Simulation summary

DFT (PBEsol) run on orthorhombic WPtP [Pnma, orthorhombic] finished: volume = 14.3 Å³ per atom
r2SCAN meta-GGA run on tetragonal HfCu4Si2(210) surface [P42/mnm, tetragonal] finished: work function = 4.39 eV
HSE06 hybrid DFT run on TbMgB5O10 [P21/c] (remark: 4f levels left out) finished: calculated band gap = 8.04 eV
r2SCAN meta-GGA run on orthorhombic Hf2NbAl(041) surface [Cmcm, orthorhombic] finished: surface energy = 2.13 J/m²
r²SCAN, from the Fermi surface run on cubic K2MgGa3F12 [Pn-3m, cubic] finished: mean plasma frequency = 2.43 eV
r²SCAN+rVV10 run on rhombohedral Bi2SeS2 [R-3m, rhombohedral] finished: lattice thermal conductivity in r2SCAN with dispersion forces at 300 K in the best direction = 3.1 W/(m K)
HSE06+D3 run on orthorhombic SnS [Ama2, orthorhombic] finished: net moment = 0.00 μB per atom
r²SCAN+U run on tetragonal Na4NpO5 [I4/m, tetragonal] finished: bulk modulus = 56 GPa
r²SCAN+rVV10 run on hexagonal NaC6 [P6/mmm, hexagonal] finished: volume = 10.2 Å³ per atom
r2SCAN meta-GGA run on hexagonal BeCo2O4 [P63mc, hexagonal] finished: electronic permittivity by r2SCAN = 7.16
r²SCAN+rVV10 run on Zr6TeS17 [Pm] finished: net moment = 0.00 μB per atom
r2SCAN meta-GGA run on orthorhombic ReTcB4(111) surface [Pmmn, orthorhombic] finished: surface energy = 3.64 J/m²
r2SCAN meta-GGA run on Hf2TaPt6 [Cmcm], (001) surface finished: work function = 4.35 eV
r²SCAN+rVV10 run on CsDySb2Te5 [Pnma], (101) surface finished: surface energy = 0.35 J/m²
HSE06 hybrid DFT run on orthorhombic In3As2P [Cmc21, orthorhombic] finished: calculated least direct gap = 0.80 eV [expt.: In3As2P (alloy, F-43m): band gap 0.7 eV (0 K, transmission edge and photoluminescence)]
AMSET without the carriers' screening of phonons (r²SCAN's bands fitted to HSE06's, with spin-orbit coupling) run on stibnite Sb2S3 [Pnma, orthorhombic] finished: mobility of holes at 600 K by AMSET = 4 cm²/(V s), peak power factor with holes at 600 K by AMSET = 4.2 μW/(cm K²), Seebeck coefficient with 10¹⁹ holes per cm³ at 600 K by AMSET = 411 μV/K, peak figure of merit with holes at 600 K for an assumed lattice = 0.20, mobility of holes at 600 K by AMSET along the second-best axis = 4 cm²/(V s), rate at which polar phonons scatter holes in the pure crystal at 600 K = 356.7 per ps